Calculated properties

In₂AlNAs₂ in No. 119, -0.5% isotropic strain within the (001) plane | DFT (r2SCAN) | length of lattice vector a: 3.942 Å | lattice constant c: 16.75 Å | density: 5.365 g/cm3 | average nearest-neighbor distance: 2.341 Å | minimum distance from N to its nearest neighbors: 2.255 Å | distance from N to its farthest first-shell neighbor: 2.255 Å
Nb3Ir in Pm-3n | DFT-PBEsol | length of lattice vector a: 5.107 Å | density: 11.74 g/cm3 | average nearest-neighbor distance: 2.629 Å | average nearest-neighbor distance around Ir (CN = 12): 2.855 Å; vs measured: a = 5.14 Å (A15), density 11.52 g/cm³
Cd₃HgS₂Te₂ in No. 156, uniaxially strained by +1% along [0001] | DFT (r2SCAN) | length of lattice vector a: 4.384 Å | lattice constant c: 14.57 Å | density: 5.869 g/cm3 | average nearest-neighbor distance: 2.633 Å | minimum distance from Cd to its nearest neighbors: 2.550 Å | distance from Cd to its farthest first-shell neighbor: 2.858 Å
BaSrGa₄S₄Se₄ in No. 21, under 4 GPa pressure | hybrid DFT (HSE06) (remark: doubtful: two programs disagree under PBEsol) | length of lattice vector a: 6.066 Å | average nearest-neighbor distance: 2.418 Å | mean distance between the gallium site and the 4 closest atoms: 2.339 Å
Al₅P₃As₂ in No. 44, under 2 GPa pressure | DFT (r2SCAN) | length of lattice vector a: 3.899 Å | cell length b: 19.48 Å | lattice constant c: 5.508 Å | density: 2.998 g/cm3 | average nearest-neighbor distance: 2.370 Å | minimum distance from As to its nearest neighbors: 2.420 Å
SnBi₄S₇ in No. 164, uniaxially strained by +1.2% along [11-20] | r2SCAN+rVV10 | length of lattice vector a: 4.029 Å | lattice constant c: 21.97 Å | density: 6.293 g/cm3 | average nearest-neighbor distance: 2.781 Å | minimum distance from S to its nearest neighbors: 2.719 Å | distance from S to its farthest first-shell neighbor: 2.995 Å
PtCu₅ in No. 10 | DFT (r2SCAN) | length of lattice vector a: 3.683 Å | cell length b: 3.663 Å | lattice constant c: 5.709 Å | density: 11.68 g/cm3 | average nearest-neighbor distance: 2.540 Å | average nearest-neighbor distance around Pt (CN = 12): 2.601 Å
Sr₆Bi₃IBr₂ in No. 12, +4.5% isotropic strain within the (001) plane | hybrid DFT (HSE06) | length of lattice vector a: 8.844 Å | cell length b: 15.31 Å | lattice constant c: 7.847 Å | density: 4.855 g/cm3 | average nearest-neighbor distance: 3.391 Å | minimum distance from Sr to its nearest neighbors: 3.322 Å
ScGe₂ in No. 63, uniaxially strained by +3.6% along [001] | DFT (r2SCAN) | length of lattice vector a: 3.834 Å | cell length b: 14.91 Å | lattice constant c: 3.925 Å | density: 5.632 g/cm3 | average nearest-neighbor distance: 2.718 Å | minimum distance from Ge to its nearest neighbors: 2.580 Å
Ac₂YTl₃Te₆ in No. 12, -1% isotropic strain within the (010) plane | hybrid DFT (HSE06) | length of lattice vector a: 8.046 Å | cell length b: 14.15 Å | lattice constant c: 8.499 Å | density: 6.949 g/cm3 | average nearest-neighbor distance: 3.233 Å | minimum distance from Te to its nearest neighbors: 3.121 Å
KSrCO₃F in No. 187 | DFT (r2SCAN) | length of lattice vector a: 5.252 Å | lattice constant c: 4.716 Å | density: 3.032 g/cm3 | average nearest-neighbor distance: 1.832 Å | minimum distance from K to its nearest neighbors: 2.929 Å | distance from K to its farthest first-shell neighbor: 3.032 Å; vs measured: a = 5.26, c = 4.696 Å
CsRb2InBr4 in P2/m | DFT (r2SCAN) | length of lattice vector a: 8.499 Å | cell length b: 4.921 Å | lattice constant c: 8.537 Å | density: 3.640 g/cm3 | average nearest-neighbor distance: 3.439 Å | β angle of the conventional unit cell: 109.4 deg
HSbS₂ in No. 12, +2.4% isotropic strain within the (010) plane | r2SCAN+D3(BJ) | length of lattice vector a: 14.93 Å | cell length b: 3.879 Å | lattice constant c: 6.077 Å | density: 3.546 g/cm3 | average nearest-neighbor distance: 1.888 Å | minimum distance from H to its nearest neighbors: 1.351 Å
YAgOSe in No. 166 | hybrid DFT (HSE06) | length of lattice vector a: 3.990 Å | lattice constant c: 32.45 Å | density: 6.497 g/cm3 | average nearest-neighbor distance: 2.425 Å
orthorhombic WP | DFT-PBEsol | length of lattice vector a: 5.686 Å | cell length b: 3.227 Å | lattice constant c: 6.224 Å | density: 12.49 g/cm3 | average nearest-neighbor distance: 2.456 Å; vs measured: a = 5.722, b = 3.243, c = 6.211 Å (MnP-type orthorhombic, 300 K, Pnma setting, powder X-ray diffraction, on the paper's own axes), density 12.365 g/cm³ (X-ray)
MgMnPt₂ in No. 47, under 1.5 GPa pressure | DFT (r2SCAN) | length of lattice vector a: 3.505 Å | cell length b: 4.140 Å | lattice constant c: 4.141 Å | density: 12.97 g/cm3 | average nearest-neighbor distance: 2.712 Å | minimum distance from Pt to its nearest neighbors: 2.712 Å